Computed values

Ta2MoLi (Fm-3m, No. 225) was studied in PBEsol, where its VRH Poisson's ratio equals 0.390, its longitudinal wave speed c_L in a polycrystal equals 4.335 km s⁻¹, its transverse elastic wave velocity in the polycrystal equals 1.844 km s⁻¹ and its Debye characteristic temperature from elastic data equals 246.8 K.
Within rev-vdW-DF2, SnWO5 (Pmma) is found to have a formation energy from the elements of -1.87 eV atom⁻¹.
Within PET-OMat-S (machine-learned potential), Ge2SeTe (P3m1, No. 156) is found to have a B_0 of 33 GPa. Experiment gives Ge2SeTe (alloy, R3m) a bulk modulus of 43 GPa (synchrotron powder XRD in a diamond anvil cell).
Mg4Ag3Au (Im-3m, No. 229) was studied in r2SCAN, where its V/N equals 17.8 A^3/atom.
B1 rubidium fluoride (-1% biaxial strain in the (110) plane) was studied in PBE+D4, where its average electron effective mass equals 0.47 m₀.
cubic Laves phase SrPd2 (Fd-3m, No. 227) was studied in r2SCAN (remark: without LO-TO splitting), where its highest phonon wavenumber at q = 0 (without LO–TO splitting) equals 211 cm^-1.
Within PBEsol, Cu4BiAs (P4mm, No. 99) is found to have a density of 9.595 g/cm³, a mean nearest-neighbour distance of 2.522 Å, a cell parameter a of 3.912 Å, a lattice parameter c of 6.084 Å and an average nearest-neighbor distance at the 9-coordinate Bi site of 2.769 Å.
Within r²SCAN+rVV10, BaSrTiSnO6 (I-4, No. 82) (remark: doubtful: it includes the strain energy of another functional's geometry) is found to have a formation energy from the elements of -3.06 eV atom⁻¹.
PtNiAl3 (P3m1, No. 156) (at 4 GPa) was studied in r2SCAN, where its cell parameter a equals 4.076 Å, its lattice parameter c equals 5.008 Å, its density equals 7.715 g/cm³, its mean nearest-neighbour distance equals 2.449 Å, its shortest Pt–neighbor distance in the first coordination shell equals 2.479 Å and its d_max from Pt to its first coordination shell equals 2.820 Å.
Cd2SSe (P-4m2, No. 115) (-1.5% biaxial strain in the (001) plane) was studied in PBEsol, where its cell parameter a equals 4.152 Å, its lattice parameter c equals 6.089 Å, its density equals 5.314 g/cm³, its mean nearest-neighbour distance equals 2.553 Å, its shortest Cd–neighbor distance in the first coordination shell equals 2.532 Å and its d_max from Cd to its first coordination shell equals 2.618 Å.
PtPdSi (F-43m, No. 216) (on the lattice of PtCoSi) was studied in PBEsol, where its B_0 equals 354 GPa.
GeSi3 (R3m) (+2.4% uniaxial strain along [0001]) was studied in PBEsol, where its energy difference ΔE with respect to the unstrained lattice equals 6.050 meV atom⁻¹ and its axial stress under uniaxial loading (tensile positive) equals 3.946 GPa.
B3N2P (Imm2, No. 44) (+1.6% uniaxial strain along [100], other dimensions held) was studied in PBE (remark: doubtful), where its hole effective mass (harmonic mean over directions) equals 0.394 m₀.
Within PW91, LiPd2Zn (Fm-3m) (on the lattice of LiPd2Sn) is found to have a DOS within ~0.2 eV of E_F of 0.206 states/eV per atom and an avg. Fermi velocity v_F of 9.454 10⁵ m/s.
Within LDA, CsRbSnBr2Cl4 (I-4m2, No. 119) is found to have a calculated lowest direct band-gap energy E_dir of 1.795 eV.
Within PBEsol, TiTaAlC (P-3m1, No. 164) (+3% biaxial strain in the (0001) plane) is found to have an out-of-plane strain normal to (0001) of -1.807 %.
Within PBEsol, Hf3Ta2Se8Te2 (P3m1) (at 2 GPa) is found to have a DOS within ~0.4 eV of E_F of 0.380 states/eV per atom.
Within LDA, CoPtCu (P3m1, No. 156) (+0.8% biaxial strain in the (0001) plane) is found to have a DOS within ~0.2 eV of E_F of 0.967 states/eV per atom, an avg. Fermi velocity v_F of 3.560 10⁵ m/s, a near-E_F spin polarization of -61.95 % and a maximum site-projected spin moment of 1.690 μB.
Fe4PtNi3 (Cmmm, No. 65) was studied in EAM (force field), where its G_VRH equals 48.08 GPa and its Young's modulus E in the Hill approximation equals 130.9 GPa.
Ga2Al2B3As7 (I-4m2, No. 119) (at 5 GPa) was studied in PBE+D3, where its hole effective mass (harmonic mean over directions) equals 0.208 m₀.
L10 NiFe (P4/mmm, No. 123) (+1.5% uniaxial strain along [001]) was studied in EAM (force field), where its V/N equals 10.3 A^3/atom. In experiments on unstrained NiFe (P4/mmm), the volume is 11.49 Å³/atom (diffraction).
GeSb2Te4 (GST-124) (R-3m, No. 166) was studied in r²SCAN+rVV10, where its DOS within ~0.2 eV of E_F equals 0.333 states/eV per atom and its total-energy difference E − E_I-4m2 equals 19.39 meV atom⁻¹.
CdCu (Amm2) was studied in PBE, where its calculated bandgap equals 0.00 eV.
Ru7Co (P4/mmm, No. 123) (-0.8% uniaxial strain along [001]) was studied in PBEsol, where its V/N equals 12.9 A^3/atom.